orthorhombic Ti3VRu2Si4 (titanium vanadium ruthenium silicide) in Amm2, orthorhombic, +3% uniaxial strain along [010], other dimensions held
functional: PBEsol+DMFT
calculated band-gap energy: 0.00 eV

orthorhombic YNi2P2 (yttrium nickel phosphide) in Fddd, orthorhombic, on the lattice of YNi2B2
functional: DFT-LDA
DOS near EF (about ±0.2 eV): 0.385 states/eV per atom

NaHSe in Ama2
functional: HSE06+D3(BJ)
remark: doubtful: it includes the strain energy of another functional's geometry
formation energy: -0.67 eV atom⁻¹
expt.: NaHSe (II, R-3m): formation enthalpy -27.8 kcal/mol

orthorhombic ordered Ba0.5Ca0.5CdBi2 in Imma, orthorhombic
functional: BEEF-vdW
remark: doubtful: it includes the strain energy of another functional's geometry
formation energy: -0.43 eV atom⁻¹

orthorhombic Pb2Hg3S4Se in Imm2, orthorhombic
functional: r²SCAN
calculated band-gap energy: 0.90 eV

monoclinic MgV2O6 (magnesium vanadium oxide) in C2/m, monoclinic
functional: AM05
formation energy: -2.43 eV atom⁻¹
expt.: formation enthalpy -2200 kJ/mol (298 K, Kubaschewski's thermochemical tables)

BeCd3Te3S in R3m
functional: HSE
remark: doubtful: it includes the strain energy of another functional's geometry
formation energy: -0.58 eV atom⁻¹

orthorhombic intermetallic NbMoPtNi in Pmmm, orthorhombic
functional: GGA-PBEsol
volume per atom: 14.4 Å^3/atom

rhombohedral COS in R3m, rhombohedral, at 3 GPa
functional: optB88-vdW
softest optical mode frequency at q = 0 (negative if unstable): 164.1 cm^-1

orthorhombic CTe2 in Cmce, orthorhombic, at 3 GPa
functional: rVV10
volume per atom: 27.1 Å^3/atom

rhombohedral intermetallic Ti2WCo6Ni3 in R3m, rhombohedral
functional: GGA-PBEsol
formation energy: -0.30 eV atom⁻¹

trigonal Zr2TiVS8 (zirconium titanium vanadium sulfide) in P-3m1, trigonal, at 1 GPa
functional: LDA (VWN)+U
net magnetization: 0.09 μB per atom